Simulation summary

NbZrTi2Si8 (Amm2) by DFT-r2SCAN -> energy of formation -0.53 eV per atom
potassium copper selenide K5CuSe3 (No. 189), (0001) biaxial strain, ε = -1.5% by DFT-PBEsol -> volume 33.7 Å³ per atom
magnesium zinc oxide MgZn2O3 (No. 156), (10-10) biaxial strain, ε = -1.5% by rigid-ion Morse (force field) -> energy relative to the unstrained cell 2.255 meV/atom, mean in-plane stress, positive in tension -2.022 GPa
CuIn2 (Amm2), at 2 GPa by DFT-PBEsol -> density of states within about 0.2 eV of the Fermi level 0.380 states/eV per atom
VSSe (No. 187) by DFT (LDA) -> density of states within about 0.2 eV of the Fermi level 0.800 states/eV per atom, spin polarisation near the Fermi level -16.83 %, largest spin moment on one atom 0.510 μB
titanium zirconium oxide TiZrO4 (No. 65) by DFT-HSE06 -> theoretical band gap 3.59 eV [experiment: TiZrO4 (alloy, Pbcn): band gap = 3.65 eV (diffuse reflectance at room temperature)]
tetragonal InTlSe2 by HSE06@PBE -> theoretical smallest direct gap 1.127 eV [experiment: smallest direct gap = 1.36 eV (TlSe type, single crystal, forbidden direct transition, extrapolated to zero pressure, optical absorption)]
lutetium cobalt germanide LuCo4Ge2 (No. 136) by DFT-PBE -> lattice constant a 7.195 Å, lattice constant c 3.686 Å [experiment: a = 7.199, c = 3.735 Å (ZrFe4Si2 type)]
GaInPSb (No. 25), (010) biaxial strain, ε = -0.8% by PET-MAD-S 1.6 (machine-learned potential) -> volume 26.8 Å³ per atom
GeSi2 (No. 12) by DFT (LDA) -> volume 20.2 Å³ per atom
Al3NPAs (No. 156), [0001] axis strained uniaxially by -1.2% by r²SCAN+D4 -> energy relative to the unstrained cell 1.674 meV/atom, uniaxial stress, positive in tension -2.528 GPa
sodium mercury chloride NaHgCl2 (No. 123) by DFT-PBE -> density 4.684 g/cm³, mean distance to the nearest neighbour 2.856 Å, lattice constant a 4.275 Å, lattice constant c 5.712 Å, mean distance from the Hg site to its 6 nearest neighbours 2.967 Å
hafnium ruthenium nitride HfRuN2 (No. 164) by PET-OMat-S (machine-learned potential) -> bulk modulus 233 GPa
vanadium rhenium selenide VReSe4 (No. 187), P = 4.5 GPa by rev-vdW-DF2 -> density of states within about 0.2 eV of the Fermi level 0.856 states/eV per atom, largest spin moment on one atom 0.000 μB
BAl3As4 (No. 38) by DFT-PBEsol -> lattice constant a 3.842 Å, lattice constant b 7.748 Å, lattice constant c 11.02 Å, density 3.962 g/cm³, mean distance to the nearest neighbour 2.276 Å
FeCo3PdNi3 (P-4m2) by EAM (force field) -> lowest optical phonon at the zone centre (negative if imaginary) 126.5 cm⁻¹
Ag2ZnSiSe4 (P-3m1) by PBE+D3(BJ) -> density 5.831 g/cm³, mean distance to the nearest neighbour 2.480 Å, lattice constant a 3.636 Å, lattice constant c 15.55 Å, mean distance from the Se site to its first shell of neighbours 2.518 Å
Na6SbBi (P-6m2) by PET-MAD-S 1.6 (machine-learned potential) -> lowest optical phonon at the zone centre (negative if imaginary) 35.17 cm⁻¹
MoSSe (P63mc), +1.6% biaxial strain in the (0001) plane by PBE0 -> theoretical smallest direct gap 2.718 eV
potassium tantalum niobium oxide K2TaNbO6 (No. 6) by HSE06@PBE -> theoretical smallest direct gap 4.047 eV
tantalum niobium carbide TaNbC2 (No. 187), (0001) biaxial strain, ε = +0.8% by DFT (LDA) -> volume 12.8 Å³ per atom
SnSi2O6 (No. 21), (001) biaxial strain, ε = +3% by DFT-PBEsol -> longest distance from O to its first shell of neighbours 1.635 Å, strain normal to the (001) plane -4.189 %
lead hafnium titanium oxide Pb2HfTiO6 (No. 25) by B3LYP -> theoretical band gap 3.97 eV
cubic Cs3Sb (No. 225), [110] axis strained by -3%, remaining dimensions unchanged by DFT-PBE -> mean distance to the nearest neighbour 3.955 Å, shortest distance from Cs to its first shell of neighbours 3.951 Å, longest distance from Cs to its first shell of neighbours 4.048 Å